First-principles data

Ba2ZrPbO6 (P4/mmm), +0.5% biaxial strain in the (110) plane | GGA-PBE | volume 15.7 Å³ per atom
Ca8Mn3Rh2 (P4mm) | GGA-PBE | volume 28.9 Å³ per atom
ordered Ba0.5Ca0.5F2 (R-3m), +0.75% biaxial strain in the (11-20) plane | GGA-PBE | volume 17.6 Å³ per atom
GeC5Si2 (Cm) | r²SCAN | volume 9.5 Å³ per atom
LiScSTe (Pmm2), -2% biaxial strain in the (001) plane | GGA-PBEsol | volume 21.2 Å³ per atom
Cs2VO3F (Pnma) | PBE+U | volume 23.7 Å³ per atom
ZrTaMn (Imma), -1% biaxial strain in the (010) plane | GGA-PBE | volume 17.2 Å³ per atom
ordered Cd0.5Hg0.5Te (P3m1) | GGA-PBEsol | volume 34.3 Å³ per atom
ScGaZnO4 (R3m) | GGA-PBE | volume 11.7 Å³ per atom
InTe (Pm-3m) | r²SCAN | volume 28.7 Å³ per atom [lab value: InTe (Fm-3m): volume 29.22 Å³/atom (diffraction)]
heazlewoodite (Ni3S2) | PET-MAD-S 1.6 (machine-learned potential) | volume 13.1 Å³ per atom [lab value: volume 13.60 Å³/atom (diffraction)]
In2GaAs3 (Imm2) | r²SCAN | volume 26.5 Å³ per atom
TaVN2 (P-6), at 6 GPa | DFT-LDA | volume 9.8 Å³ per atom
BaSrOSe (P4/mmm), at 2 GPa | SevenNet-l3i5 (machine-learned potential) | volume 26.7 Å³ per atom
TiVCN (P4/mmm), +3% uniaxial strain along [001] | GGA-PBEsol | volume 9.3 Å³ per atom
GeSi11 (Cm), -1.6% biaxial strain in the (001) plane | GGA-PBEsol | volume 19.9 Å³ per atom
CdZn3S2Se2 (P3m1) | vdW-DF2 | volume 24.7 Å³ per atom
HfSnP2I2 (Pm), -2% biaxial strain in the (100) plane | optB88-vdW | volume 30.1 Å³ per atom
AlBNP (P-6m2) | DFT-LDA | volume 15.2 Å³ per atom
Y2PtZn (P4/mmm), +1% biaxial strain in the (001) plane | GGA-PBEsol | volume 21.4 Å³ per atom
BaAl4 (I4/mmm), +3% biaxial strain in the (001) plane | SevenNet-l3i5 (machine-learned potential) | volume 24.6 Å³ per atom
GaPN2O (Cm), +1.5% biaxial strain in the (001) plane | SevenNet-0 (machine-learned potential) | volume 12.6 Å³ per atom
HfWO4 (Pc), +1.6% biaxial strain in the (010) plane | GGA-PBE | volume 11.3 Å³ per atom
WVO4 (P-6m2) | PBE+D3(BJ) | volume 11.0 Å³ per atom
MgLa2TiO6 (R-3) | MACE-MPA-0 (machine-learned potential) | volume 12.4 Å³ per atom [lab value: MgLa2TiO6 (P21/c): volume 12.10 Å³/atom (diffraction)]
Mn (Im-3m) | r²SCAN (remark: not the ground state) | volume 10.8 Å³ per atom [lab value: Mn (I-43m): volume 12.21 Å³/atom (298 K, diffraction)]
Hg5S3SeTe (R3m), -3% biaxial strain in the (0001) plane | CHGNet 0.3.0 (machine-learned potential) | volume 28.6 Å³ per atom
TiGe2O6 (C2), +0.75% biaxial strain in the (001) plane | PET-MAD-S 1.6 (machine-learned potential) | volume 15.4 Å³ per atom
ordered Cd0.8Hg0.2Se (I-4m2) | PBEsol+D3(BJ) | volume 28.1 Å³ per atom
HfTi2NbN4 (Pmm2) | GGA-PBE | volume 10.5 Å³ per atom
VMoSiN (R3m), at 1.5 GPa | GGA-PBEsol | volume 11.4 Å³ per atom
PdNiSi2 (Pmn2_1), +3% uniaxial strain along [001] | DFT-LDA | volume 13.1 Å³ per atom